Task: estimate the r2SCAN result for NbMn2B4 [Immm].
Answer: bulk elastic modulus 254 GPa

Q: What does r2SCAN+rVV10 give for MgAl2S4 [P-3m1]?
A: The bulk elastic modulus is 43 GPa.

Q: What does r2SCAN give for SrTm2O4 [Pnma]?
A: The bulk elastic modulus is 135 GPa.

Q: What does r2SCAN+U give for NaFeSnO4 [Pnma]?
A: The bulk elastic modulus is 127 GPa.

Q: What does r2SCAN+rVV10 give for P2 Rh3 [No. 115]?
A: The bulk elastic modulus is 231 GPa.

Q: What does r2SCAN give for chalcopyrite lithium gallium selenide?
A: The bulk elastic modulus is 40 GPa.

Task: estimate the r2SCAN result for Ga7 Ni2 Y3 [No. 65].
Answer: bulk elastic modulus 94 GPa

Q: What does PBEsol give for B1 Nb1 W1 [No. 63]?
A: The bulk elastic modulus is 297 GPa.

Q: What does r2SCAN+rVV10 give for In1 S4 Sb1 [No. 10]?
A: The bulk elastic modulus is 35 GPa.

Q: What does r2SCAN give for Ga5 Ge1 Ru6 [No. 65]?
A: The bulk elastic modulus is 227 GPa.

Task: estimate the r2SCAN result for C1 Tl1 Zr3 [No. 221] (no spin).
Answer: bulk elastic modulus 140 GPa

Task: estimate the r2SCAN result for Al2 Cu4 Y1 [No. 139].
Answer: bulk elastic modulus 120 GPa

Q: What does PBEsol give for Hf1 N1 Ta2 [No. 129]?
A: The bulk elastic modulus is 228 GPa.

Task: estimate the r2SCAN result for cristobalite-type BPO4 [I-4].
Answer: bulk elastic modulus 64 GPa
Experimentally, it has a bulk modulus of 56 GPa (powder, high-pressure X-ray diffraction).

Q: What does r2SCAN give for Hf4 N8 Sc3 [No. 12]?
A: The bulk elastic modulus is 221 GPa.

Q: What does r2SCAN give for ordered AlSb0.75As0.25 [No. 121]?
A: The bulk elastic modulus is 60 GPa.